Calculated properties

crystal & space group & case & method & remark & result & measured \\
\hline
TaSiC2 & P3m1, no. 156 & - & SevenNet-0 (machine-learned potential) & - & C44 52.31 GPa; ν_VRH 0.345 & - \\
SrPt3O4 & Pm-3n, no. 223 & - & PBE+rVV10L & doubtful: it includes the strain energy of another functional's geometry & formation enthalpy -1.11 eV atom⁻¹ & - \\
pyrite-type NiS2 (001) surface & Pa-3, no. 205 & 11.0 Å thin film & r2SCAN & - & work function φ 5.00 eV & - \\
ordered Al0.75Ga0.25Te0.5Se0.25S0.25 & - & two-dimensional (2D) nanosheet & PBE0@PBE & doubtful & conduction band minimum below the vacuum level 3.35 eV & - \\
ordered Sn0.5Ge0.5O2 & Cmmm, no. 65 & vanadium atom occupying a tin lattice site, 1 out of 4 & LDA & doubtful: it includes the strain energy of another functional's geometry & energy of substitution -2.35 eV & - \\
CdI2-type HfS2 & - & two-dimensional (2D) nanosheet, 3-layer stack & PBE+D3(BJ) & - & cleaving energy 0.42 J/m^2 & - \\
CoF3 (10-10) surface & R-3c, no. 167 & 4.4 Å thin film & PBE & not the ground state; doubtful & magnetic moment per atom 1.00 μ_B/atom & - \\
W2MoGeSi5 (010) surface & Cm, no. 8 & 6.8 Å thin film & r2SCAN & - & surface energy σ 2.28 J/m^2 & - \\
Cu3In2AlO6 & C2/m & - & MACE-MPA-0+D3(BJ) (machine-learned potential) & - & lowest optical-branch frequency at the BZ center (negative for an imaginary mode) 77.30 cm⁻¹ & - \\
ordered AgIn0.5Al0.5Se2 (100) surface & I-4, no. 82 & 12.0 Å thin film & HSE06@PBE & - & computed E_g (direct) 1.452 eV & - \\
chalcopyrite-type ZnSiP2 (110) surface & - & 3.8 Å thin film & r2SCAN & - & mean nearest-neighbor separation 2.190 Å; height difference between the highest and lowest nuclei in the film 2.734 Å; shortest interatomic distance 2.147 Å & - \\
Sb2SeTe2 & R3m, no. 160 & two-dimensional (2D) nanosheet, 2-layer stack & HSEsol & - & computed E_g (direct) 0.569 eV & bulk Sb2SeTe2 (alloy, R-3m): band gap = 0.42 eV (98 K, FTIR) \\
HfPtSe4 & P-3m1, no. 164 & - & r2SCAN & - & average DOS within approximately ±0.4 eV of the Fermi level 0.084 states/eV per atom & - \\
Li2LuCl5 (100) surface & I4/m, no. 87 & 4.0 Å thin film & LDA & - & mean nearest-neighbor separation 2.357 Å; height difference between the highest and lowest nuclei in the film 3.031 Å; shortest interatomic distance 2.217 Å & - \\
ordered Ge0.75Si0.25 & R3m, no. 160 & neutral germanium interstitial (Ge_i), supercell of 28 atoms, under germanium-rich conditions & PBEsol & - & formation energy E_f 3.34 eV & - \\
E-phase TiNiSi (001) surface & - & 14.1 Å thin film & PBE & - & computed band gap 0.00 eV & - \\